GdTe2Y [P-6m2, No. 187], ε_biax = +2.4% in the (11-20) plane
functional: PBEsol
average electron speed at the Fermi level: 1.544 10⁵ m/s
largest local magnetic moment (spin contribution): 6.988 μB
E_strained − E_unstrained: 12.54 meV atom⁻¹
mean in-plane normal stress in the tension-positive convention: 2.885 GPa

CoMnNiPt [Pmmm, No. 47]
functional: PBE
average electron speed at the Fermi level: 2.572 10⁵ m/s
spin polarisation of the electronic states near the Fermi level: -10.94 %
largest local magnetic moment (spin contribution): 3.236 μB

EuN2Si [P3m1, No. 156]
functional: SCAN
average electron speed at the Fermi level: 1.284 10⁵ m/s
largest local magnetic moment (spin contribution): 6.618 μB

LiRhPtBi [F-43m], at 3 GPa
functional: PBEsol
average electron speed at the Fermi level: 2.910 10⁵ m/s

hcp Co [P63/mmc]
functional: PBE
remark: doubtful
average electron speed at the Fermi level: 3.325 10⁵ m/s

MnTe [P6_3/mmc, No. 194], ε_biax = +0.5% in the (11-20) plane
functional: LDA
average electron speed at the Fermi level: 3.240 10⁵ m/s
largest local magnetic moment (spin contribution): 4.198 μB
E_strained − E_unstrained: 0.202 meV atom⁻¹
mean in-plane normal stress in the tension-positive convention: 0.472 GPa
expt.: MnTe (P63/mmc): ordered moment = 4.62 μB (for Mn, at 2 K, by neutron diffraction, on a single crystal)

FeMnNi [Imm2, No. 44]
functional: TPSS
remark: doubtful
average electron speed at the Fermi level: 2.187 10⁵ m/s

MoN2Zr [P-3m1, No. 164], ε_biax = +3% in the (11-20) plane
functional: r2SCAN+rVV10
remark: doubtful
average electron speed at the Fermi level: 3.167 10⁵ m/s

IrLi [P-6m2, No. 187]
functional: PBE
remark: doubtful
average electron speed at the Fermi level: 3.805 10⁵ m/s
bulk resistivity × MFP, c direction: 846.9 10⁻¹⁶ Ω m²

BiBPAs [R3m]
functional: PBE
remark: doubtful
average electron speed at the Fermi level: 5.850 10⁵ m/s

EuS [Fm-3m, No. 225]
functional: PBEsol
average electron speed at the Fermi level: 1.577 10⁵ m/s
largest local magnetic moment (spin contribution): 6.530 μB

hcp Ta [P63/mmc]
functional: PBEsol
remark: doubtful
average electron speed at the Fermi level: 4.680 10⁵ m/s

Al [Fm-3m, No. 225]
functional: PBEsol
remark: doubtful
average electron speed at the Fermi level: 14.95 10⁵ m/s

hcp In
functional: PBEsol
remark: doubtful
average electron speed at the Fermi level: 13.35 10⁵ m/s

FeNi3 [Fm-3m, No. 225]
functional: r²SCAN
average electron speed at the Fermi level: 2.494 10⁵ m/s
largest local magnetic moment (spin contribution): 3.132 μB
expt.: FeNi3 (Cu3Au type (L1_2), Pm-3m): ordered moment = 2.97 μB (for Fe, 298 K, neutron diffraction and magnetization)

rock-salt SnSb [Fm-3m]
functional: PBEsol
average electron speed at the Fermi level: 13.22 10⁵ m/s
isotropic shear modulus μ (Hill approximation): 27.88 GPa
Young's modulus (Voigt–Reuss–Hill average): 72.23 GPa
second-order elastic constant C11: 137.3 GPa
second-order elastic constant C12: 19.66 GPa
second-order elastic constant C44: 16.04 GPa

hcp Pd
functional: PW91
remark: doubtful
average electron speed at the Fermi level: 2.329 10⁵ m/s

L12 Cu3Ag [Pm-3m], +2% biaxial strain in the (001) plane, other dimensions held
functional: TPSS
remark: doubtful
average electron speed at the Fermi level: 8.603 10⁵ m/s

NbAs [P63mc]
functional: revTPSS
average electron speed at the Fermi level: 1.845 10⁵ m/s

CoFe [Pm-3m, No. 221]
functional: RPBE
remark: doubtful
average electron speed at the Fermi level: 3.826 10⁵ m/s

Ag3Zn [Pm-3m], on the lattice of Hg3Zn
functional: PW91
remark: doubtful
average electron speed at the Fermi level: 9.926 10⁵ m/s

body-centered cubic Au
functional: LDA (VWN)
average electron speed at the Fermi level: 14.18 10⁵ m/s

CsCl-type LiAu [Pm-3m], +3% shear strain between [001] and [110]
functional: PBEsol
remark: doubtful
average electron speed at the Fermi level: 8.827 10⁵ m/s

NbRu2Ti [Fm-3m, No. 225]
functional: PBEsol
average electron speed at the Fermi level: 3.410 10⁵ m/s
free-carrier plasma energy averaged over all directions: 4.743 eV
orientationally averaged ρλ figure of merit: 9.258 10⁻¹⁶ Ω m²